At the HSE06 level, orthorhombic AuI$_{4}$Rb$_{2}$ (Cmmm) shows a computed E$_{g}$ of 0.62 eV. At the HSE06 level, tetragonal Ga$_{2}$SeSi (I$\bar{4}$2d) shows a computed E$_{g}$ of 1.76 eV. According to HSE06, cubic MgTe (F$\bar{4}$3m) has a computed E$_{g}$ of 3.28 eV. As measured, it has a band gap of 3.5 eV (quoted in the Experimental column of Table 1). According to r2SCANh, orthorhombic Sc$_{2}$SrTe$_{4}$ (Pnma) has a computed E$_{g}$ of 1.24 eV. At the r²SCAN level, orthorhombic Gd$_{2}$InO$_{7}$Sb (Imma) shows a computed E$_{g}$ of 3.02 eV. In the lab, Gd2InO7Sb (cubic pyrochlore, Fd-3m) shows a band gap of 2.9 eV (powder, UV-visible absorption). At the HSE06+D3 level, Cs2Te (Pnma) shows a computed E$_{g}$ of 2.79 eV. According to HSE06, tetragonal AlH$_{4}$Na has a computed E$_{g}$ of 5.78 eV. According to HSE06, Tl2ThTe3 (C2/m) has a computed E$_{g}$ of 1.75 eV. According to r²SCAN, rhombohedral Sc$_{2}$SnTe (R$\bar{3}$m) has a computed E$_{g}$ of 0.00 eV. At the r2SCANh level, tetragonal ordered AgIn$_{0.5}$Ga$_{0.5}$S$_{2}$ (I$\bar{4}$) shows a computed E$_{g}$ of 1.84 eV. At the HSE06 level, rhombohedral ordered Hg$_{0.2}$Zn$_{0.8}$Se (R3m) shows a computed E$_{g}$ of 1.26 eV. According to HSE06, rhombohedral Bi$_{2}$GeS$_{4}$ (R3m) has a computed E$_{g}$ of 0.58 eV. At the DD-RSH-CAM with spin-orbit coupling level, orthorhombic N$_{5}$Ta$_{3}$ (Cmcm) shows a computed E$_{g}$ of 2.36 eV. According to HSE06, SrLaMgTaO6 (Pc) has a computed E$_{g}$ of 5.89 eV. According to DD-r2SCANH with spin-orbit coupling, orthorhombic O$_{20}$Sn$_{7}$Ti$_{3}$ (Cmmm) has a computed E$_{g}$ of 4.41 eV. At the r²SCAN level, ScTaN2 (R-3m) shows a computed E$_{g}$ of 0.00 eV.